According to DFT-r2SCAN, filled skutterudite LaFe$_{4}$As$_{12}$ (space group Im-3) has a volume per atom of 16.9 Å3/atom.
According to DFT-r2SCAN, SrZnF$_{4}$ (space group I4$_{1}$/a) has a volume per atom of 14.4 Å3/atom. As measured, it has a volume of 14.42 Å³/atom (diffraction).
According to DFT-r2SCAN, Cu$_{3}$AsSe$_{2}$S$_{2}$ (space group C2) has a volume per atom of 19.7 Å3/atom.
According to HSE06+D3, Zn$_{2}$TeS (space group R3m) has a volume per atom of 23.2 Å3/atom.
At the r2SCAN+rVV10 level, Mo3Te4 (space group R-3) shows a volume per atom of 25.6 Å3/atom. Measurements on it find a volume of 24.94 Å³/atom (293 K, diffraction).
According to DFT-HSE06, Mg$_{4}$ZnSe$_{5}$ (space group R3m) has a volume per atom of 25.7 Å3/atom.
According to r2SCAN+rVV10, anti-bixbyite Mg$_{3}$P$_{2}$ has a volume per atom of 21.5 Å3/atom. Experiment gives it a volume of 21.65 Å³/atom (diffraction).
According to r2SCAN+D4, AuGeTe (space group Pmn2$_{1}$) has a volume per atom of 25.9 Å3/atom.
According to DFT-r2SCAN, NbO(AsO$_{4}$) (space group Cc) has a volume per atom of 13.7 Å3/atom.
According to DFT-r2SCAN, Mg$_{3}$N$_{2}$ (space group Pn-3m) has a volume per atom of 12.5 Å3/atom.
At the revTPSS level, AlB2-type TaB$_{2}$ (space group P6/mmm) shows a volume per atom of 9.0 Å3/atom. Measurements on it find a volume of 8.98 Å³/atom (diffraction).
According to DFT-r2SCAN, Gd$_{2}$Ni$_{2}$O$_{5}$ (space group C2/c) has a volume per atom of 11.8 Å3/atom.
According to DFT-r2SCAN, BaCa$_{2}$O$_{3}$ (space group P-3m1) has a volume per atom of 16.1 Å3/atom.
According to DFT-HSE06, MgCdGe$_{2}$P$_{4}$ (space group I-4) has a volume per atom of 22.2 Å3/atom.
At the DFT-r2SCAN level, PbZn2SiN4 (space group Pmn21) shows a volume per atom of 12.2 Å3/atom.
According to DFT-HSE06, BaCu$_{2}$GeS$_{4}$ (space group P3$_{1}$21) has a volume per atom of 21.9 Å3/atom. In experiments on BaCu2GeS4 (P31), the volume is 21.65 Å³/atom (diffraction).
According to HSE06+D3, hexagonal ZnIn$_{2}$S$_{4}$ (space group P-3m1) has a volume per atom of 22.3 Å3/atom. In the lab, it shows a volume of 22.63 Å³/atom (diffraction).
At the DFT-HSE06 level, BiWAsO$_{6}$ (space group Amm2) shows a volume per atom of 14.2 Å3/atom.
At the DFT-r2SCAN level, Au$_{2}$ZrAl (space group Fm-3m) shows a volume per atom of 18.0 Å3/atom.
According to DFT-r2SCAN, TbFe₄B (space group P6/mmm) has a volume per atom of 13.1 Å3/atom.
According to DFT-r2SCAN, HfCrSi (space group Pnma) has a volume per atom of 15.8 Å3/atom.
According to r2SCAN+rVV10, Ag$_{2}$HgGeTeSe$_{3}$ (space group Cm) has a volume per atom of 27.1 Å3/atom.
At the DFT-r2SCAN level, zinc-blende MgSe (space group F-43m) shows a volume per atom of 26.2 Å3/atom.
At the vdW-DF3-opt2 level, BiMoO$_{4}$ (space group Cmcm) shows a volume per atom of 13.6 Å3/atom.